Calculated properties

orthorhombic VCr2Pd [No. 40] | PBEsol | energy of formation 0.07 eV per atom
zircon (ZrSiO4), Ge substituting for Si (GeSi), 1 in every 6 substituted | SG4 | substitution energy 3.67 eV
IrPt2Ni3Al6 [P4mm], neutral Pt vacancy (next to 8 Al, 1 Ni and 5 Pt), 48-atom cell, from the pure elements | SevenNet-l3i5 (machine-learned potential) | defect formation energy 1.32 eV
rhombohedral Po, neutral C interstitial defect (C_{i}), relative to the pure elements, supercell of 32 atoms | TM (remark: doubtful: it includes the strain energy of another functional's geometry) | defect formation energy 4.89 eV
ZrNi2Ga, (110)-oriented film, slab thickness of about 8 Å | r²SCAN | density of states within about 0.2 eV of the Fermi level 0.551 states/eV per atom
orthorhombic Cu2AlGaO4 [No. 44] | r²SCAN | mean distance from Ga to its 6 nearest neighbours 1.980 Å
Cs3RbSc4S8 [R3m] | MACE-MPA-0 (machine-learned potential) | volume 26.0 Å³ per atom
rhombohedral ordered HfAs0.5P0.5 [No. 160] | BEEF-vdW | density of states within about 0.4 eV of the Fermi level 0.200 states/eV per atom
rhombohedral NiCdF6 [No. 148], neutral vacancy on the Ni sublattice (VNi), 32 atoms/cell | PBEsol | calculated widest gap near the Fermi level 0.702 eV | calculated gap between filled and empty levels 0.702 eV
tetragonal Mn6ZnGeN2 [No. 123] | HSE12s | largest spin moment on one atom 4.013 μB
VMo11, (001)-oriented film, film thickness ~13 Å, {110}-oriented with respect to the parent cubic axes | HSE06 | calculated band gap 0.00 eV
(100) monoclinic TlInSe surface [No. 12], thickness t = 21.6 Å | TM | calculated band gap 0.00 eV
trigonal AgCu2 [No. 151] | PBEsol | density of states within about 0.2 eV of the Fermi level 0.246 states/eV per atom
(010) monoclinic CsHgFCl2 surface [No. 11], thickness t = 11.2 Å | MS-B86bl | calculated smallest direct gap 3.014 eV
(010) orthorhombic Hf2ZrIn3 surface [No. 65], thickness t = 13.1 Å | SOGGA (remark: doubtful: it includes the strain energy of another functional's geometry) | surface energy 1.60 J/m²
(11-20) trigonal HfTi3As2P2 surface [No. 156], thickness t = 3.6 Å | PET-MAD-S 1.6 (machine-learned potential) | surface energy 1.39 J/m²
tetragonal MgS [No. 136] | HSE06 | volume 23.6 Å³ per atom [measured: MgS (Fm-3m): volume 17.61 Å³/atom (diffraction)]
orthorhombic WAlO4 [No. 65] | r²SCAN | density of states within about 0.4 eV of the Fermi level 0.170 states/eV per atom
(010) monoclinic GaAlPSb surface [No. 8], thickness t = 4.1 Å | PBEsol | surface energy 0.52 J/m²
(001) orthorhombic TiNiAl2 surface [No. 63], thickness t = 12.5 Å | HSE06 | work function 3.98 eV
orthorhombic Ba4CoTaO8 [No. 65] | PBEsol | largest spin moment on one atom 0.000 μB
Pd2Ge2SeS [P21] | r²SCAN | mean distance from S to its 4 nearest neighbours 2.477 Å | mean distance from Se to its 4 nearest neighbours 2.522 Å
rhombohedral Ge3Te4 [No. 166] | rVV10 | volume 29.3 Å³ per atom
β-As2Te3 [R-3m], Pb substituting for As, 1 in 14 | PBEsol+D3 (remark: doubtful: it includes the strain energy of another functional's geometry) | substitution energy 0.02 eV
InGaSTe, neutral vacancy on the Te sublattice (VTe) in a sheet, relative to the pure elements, supercell of 36 atoms | r2SCAN+D4 (remark: doubtful: it includes the strain energy of another functional's geometry) | defect formation energy 2.61 eV
Mg2Tl [P31m], neutral H interstitial, 54-atom cell, Mg-rich | PET-MAD-S 1.6 (machine-learned potential) | defect formation energy 0.31 eV
MgCd3Hg3S7 [Cm] | LDA | calculated widest gap near the Fermi level 0.565 eV | calculated gap between filled and empty levels 0.565 eV
Ti2Pt3Zn2 [R-3m], (0001) surface, 19.9 Å film | LDA (remark: doubtful: it includes the strain energy of another functional's geometry) | surface energy 1.10 J/m²
wolframite-type MgMoO4 [No. 13] | PBEsol | static permittivity 15.0 [measured: MgMoO4 (C2/m): static permittivity 7 (polycrystal, microwave measurement)]
(100) orthorhombic Ag2SnS2Se surface [No. 36], thickness t = 6.1 Å | HSE06 | electron affinity 3.77 eV
tetragonal CaAgF4 [No. 88] | SevenNet-0+D3(BJ) (machine-learned potential) | lowest optical phonon at the zone centre (negative if imaginary) 44.24 cm⁻¹
In5Al2As7 [I-4m2], Hg substituting for In (site 1 of 3), 1 in 10 | r²SCAN (remark: doubtful) | net spin moment of the cell 0.333 μB | largest spin moment on one atom 0.063 μB